DFT (LDA) run on In3AlP3As [R3m] finished: V/N = 24.2 Å3/atom
DFT-HSE06 run on Ca4SnTe5 [I4/mmm] finished: V/N = 32.5 Å3/atom
optB86b-vdW run on Pt5S3Se5Te2 [P3m1, #156], external pressure of 8 GPa finished: V/N = 18.6 Å3/atom
DFT-r2SCAN run on dilanthanum trisulfide [P-3m1, #164] finished: V/N = 26.9 Å3/atom; vs experiment: La2S3 (Pnma): volume = 25.78 Å³/atom (diffraction)
DFT-HSE06 run on In2Al5As4Bi3 [R3m, #160], uniaxial [1-100] strain of -1.6% finished: V/N = 28.0 Å3/atom
DFT-PBEsol run on MoInO4 (molybdenum indium oxide) [I4_1md, #109] finished: V/N = 12.0 Å3/atom
PET-OMAD-S+D3(BJ) (machine-learned potential) run on SnInBiSe (tin indium bismuth selenide) [P3m1, #156] finished: V/N = 30.4 Å3/atom
HISS run on TiMoGeC3 [P3m1, #156], under biaxial strain of +1.6% in the (0001) plane finished: V/N = 12.5 Å3/atom
SCAN run on CaRuSi2 [P4/mmm] finished: V/N = 16.0 Å3/atom
DFT-PBEsol run on In4GaP4Sb [Imm2, #44] finished: V/N = 25.9 Å3/atom
DFT-r2SCAN run on BeCd3S2Se2 [R3m, #160] finished: V/N = 24.1 Å3/atom
SCAN+rVV10 run on Pb4SnS3Se2 [Imm2, #44], under biaxial strain of -3% in the (100) plane finished: V/N = 26.0 Å3/atom